cubic NbFePb2O6 (Fm-3m, #225); hybrid DFT (HSE06) (remark: not the ground state); calculated band gap: 2.49 eV; vs measured: PbFe0.5Nb0.5O3 (perovskite, Cm): band gap = 2.55 eV (powder, UV-Vis spectroscopy)
cubic Mo3Ti (Fm-3m, #225); hybrid DFT (HSE06); calculated band gap: 0.00 eV
tetragonal Al2Ti5W (P-4m2, #115); hybrid DFT (HSE06); calculated band gap: 0.00 eV
3R-calcium digermanide; DFT-LDA; calculated band gap: 0.00 eV
trigonal Ni6Sc4SiGe (P-3m1, #164), +1.6% uniaxial strain along [11-20]; DFT (r2SCAN); calculated band gap: 0.00 eV
Au4Ga3Bi3 (P3m1), +0.5% biaxial strain in the (0001) plane; MS-PBEl; calculated band gap: 0.00 eV
triclinic Zn2Ge2PAs3 (P1, #1), C2 order; DFT (r2SCAN); calculated band gap: 0.89 eV
monoclinic Al6In2N4Sb3As (Cm, #8); DFT-LDA; calculated band gap: 0.00 eV
cubic InKFr2Cl6 (Fm-3m, #225); DFT-LDA; calculated band gap: 3.29 eV
monoclinic MnSb4Se7 (C2/m, #12), spins parallel; DFT (r2SCAN); calculated band gap: 0.49 eV
trigonal Sn2Ge13Si (P3m1, #156); DFT-LDA; calculated band gap: 0.00 eV
AuSnBi (I4mm), on the lattice of AgSnBi; hybrid DFT (HSE06); calculated band gap: 0.00 eV
tetragonal Sn4RhIr (P4/mmm, #123); PBEsol+DMFT; calculated band gap: 0.00 eV
trigonal Zn3Hg2MgTe6 (P3m1, #156); hybrid DFT (HSE06); calculated band gap: 1.13 eV
triclinic PtLi3NaO4 (P1, #1), Cm order with 38% unlike pairs; DFT (r2SCAN); calculated band gap: 0.38 eV
cubic GaCe (Pm-3m, #221); DFT-LDA; calculated band gap: 0.00 eV